At the r2SCAN meta-GGA level, BeCu18O [#160] shows an atomic volume of 11 A^3/atom.
According to r2SCAN+rVV10, Ba2Sr2O(O2)3 [Pmma] has an atomic volume of 16 A^3/atom.
According to r2SCAN+rVV10, Mg27S4Se7Te16 [#160] has an atomic volume of 30 A^3/atom.
At the HSE06 hybrid DFT level, ordered In0.8Al0.2Sb0.2As0.8 [#82] shows an atomic volume of 28 A^3/atom.
At the HSE06 hybrid DFT level, smithsonite (CO3Zn) [#167] shows an atomic volume of 9 A^3/atom. As measured, CO3Zn (R-3c) has a volume of 9.39 Å³/atom (diffraction).
At the r2SCAN meta-GGA level, AcLi2Pt3 [#191] shows an atomic volume of 17 A^3/atom.
According to r2SCAN meta-GGA, Cu3Ga3Ir7Li3Sb4Ti7 [#146] has an atomic volume of 15 A^3/atom.
At the r2SCAN meta-GGA level, N20Nb12Ta7 [#187] shows an atomic volume of 11 A^3/atom.